HSE predicts that rhombohedral MgZn4Se3Te2 (R3m, #160) has an average volume per atom of 26.2 Å³ per atom.

rMS-RPBEl predicts that trigonal W5MoN6 (P3m1, #156) has an average volume per atom of 11.7 Å³ per atom.

r²SCAN gives monoclinic Pb3S2I2 (C2/m, #12) an average volume per atom of 35.7 Å³ per atom.

r²SCAN predicts that Ti2MoPd (P4/mmm) has an average volume per atom of 15.6 Å³ per atom.

PET-OMAD-S (machine-learned potential) gives cubic Ti3MgC (Pm-3m, #221) an average volume per atom of 14.9 Å³ per atom.

PET-OMat-S (machine-learned potential) gives trigonal Ti6CN5 (P-3m1, #164) an average volume per atom of 9.7 Å³ per atom.

rev-vdW-DF2 gives rhombohedral Sb2S2Te (R3m, #160) an average volume per atom of 26.8 Å³ per atom.

Stillinger-Weber (force field) gives orthorhombic Hg2Zn3S2Te3 (Imm2, #44) ([100] axis strained uniaxially by -1%) an average volume per atom of 26.6 Å³ per atom.

r²SCAN gives tetragonal AuCuIn2S4 (I-4, #82) an average volume per atom of 22.6 Å³ per atom.

WC predicts that tetragonal La2PTe (P4/mmm, #123) has an average volume per atom of 29.8 Å³ per atom.

r²SCAN gives monoclinic Mg3ZnO2S2 (C2, #5) an average volume per atom of 16.1 Å³ per atom.

HSE gives trigonal Sn2GeSi5 (P3m1, #156) (ε_biax = +0.8% in the (0001) plane) an average volume per atom of 24.1 Å³ per atom.

PET-MAD-S 1.6 (machine-learned potential) gives rhombohedral Na2LiAg3C6 (R32, #155) ([11-20] axis strained uniaxially by +1.5%) an average volume per atom of 19.9 Å³ per atom.

BEEF-vdW gives orthorhombic Ca2Pt2Sn (Immm, #71) an average volume per atom of 23.5 Å³ per atom.

HSE gives monoclinic In4SSe5 (C2/m, #12) an average volume per atom of 25.7 Å³ per atom.

DFT-LDA predicts that orthorhombic In3AlP3Sb (Pmm2, #25) has an average volume per atom of 25.6 Å³ per atom.

DFT-LDA predicts that Ga2S2Te (Cc) (+3% uniaxial strain along [100]) has an average volume per atom of 24.7 Å³ per atom.

HSE gives tetragonal RbCuC2 (P4/mmm, #123) an average volume per atom of 25.9 Å³ per atom. In the lab, it shows a volume of 24.47 Å³/atom (diffraction).

r²SCAN predicts that rhombohedral CdZn4Se4Te (R3m, #160) (ε_biax = -0.8% in the (11-20) plane) has an average volume per atom of 24.7 Å³ per atom.

GGA-PBEsol predicts that rhombohedral Na2MgSnBr6 (R3, #146) has an average volume per atom of 29.3 Å³ per atom.

DFT-LDA gives monoclinic Bi2Te5 (C2/m, #12) an average volume per atom of 32.9 Å³ per atom.

r²SCAN gives SrRh2B2N (I4/mmm) an average volume per atom of 12.5 Å³ per atom.

GGA-PBEsol predicts that orthorhombic HfSSe (Pnma, #62) has an average volume per atom of 20.6 Å³ per atom.

CHGNet 0.3.0 (machine-learned potential) predicts that orthorhombic Pb2Sb2O4BrCl (Amm2, #38) ([001] axis strained uniaxially by +0.8%) (remark: doubtful: it relaxed to a cell whose proportions differ from the given one's by over 8%) has an average volume per atom of 21.3 Å³ per atom.

PET-OMat-S+D3(BJ) (machine-learned potential) gives monoclinic LaAlSe2 (Pm, #6) an average volume per atom of 23.9 Å³ per atom.

MACE-MPA-0 (machine-learned potential) gives tetragonal Na2CdSnSe4 (I-4, #82) an average volume per atom of 31.6 Å³ per atom.

r²SCAN gives tetragonal Ca2Ir2GaSi (P4mm, #99) an average volume per atom of 20.4 Å³ per atom.

r2SCANh gives stannite-type Cu2CdSiTe4 an average volume per atom of 27.9 Å³ per atom.

HSE gives cubic BaSrInAsO6 (F-43m, #216) an average volume per atom of 12.7 Å³ per atom.

HSE predicts that trigonal BaZrWO6 (P312, #149) has an average volume per atom of 15.9 Å³ per atom.

GGA-PBEsol predicts that tetragonal Al3PTe2 (I4/mmm, #139) has an average volume per atom of 21.9 Å³ per atom.

HSE predicts that orthorhombic Na2Ag2TiS4 (C222, #21) has an average volume per atom of 24.6 Å³ per atom.